{"compound": "La2Au2Cd", "space_group": "P4/mbm", "method": "r2SCAN meta-GGA", "logarithmic mean energy of the phonons that couple in r2SCAN [meV]": 7.8, "London penetration depth without defects in r2SCAN [nm]": 64, "coherence length without defects in r2SCAN [nm]": 292, "spread of the superconducting gap over the Fermi surface in r2SCAN [%]": 33, "product of λ and the phonons' mean square energy [meV²]": 50}
{"compound": "Ca3HgN", "space_group": "Pm-3m", "method": "r2SCAN meta-GGA", "density [g/cm³]": 4.79, "cohesive energy [eV/atom]": 3.07, "states at Fermi level [per eV per atom]": 0.51}
{"compound": "Li2MgHgB2", "space_group": "P3m1, no. 156", "method": "r2SCAN meta-GGA", "volume [Å³ per atom]": 14.9}
{"compound": "Li2MgF4", "space_group": "Pbam, no. 55", "method": "r2SCAN meta-GGA", "remark": "without LO-TO splitting", "highest zone-center phonon [cm⁻¹]": 602}
{"compound": "AlN", "space_group": "F-43m", "method": "HSE06 hybrid DFT", "computed least direct gap [eV]": 5.59, "lab value": "AlN (F-43m): smallest direct gap = 5.93 eV (film, spectroscopic ellipsometry)"}
{"compound": "Hf2Pb", "space_group": "I4/mmm, no. 139", "method": "DFT (PBEsol)", "formation energy [eV per atom]": -0.04}
{"compound": "Sc3ZnC", "space_group": "Pm-3m, no. 221", "method": "DFT-LDA", "volume [Å³ per atom]": 17.1}
{"compound": "LiBe3AlS5", "space_group": "P2_1, no. 4", "method": "r2SCAN meta-GGA", "formation energy [eV per atom]": -1.28}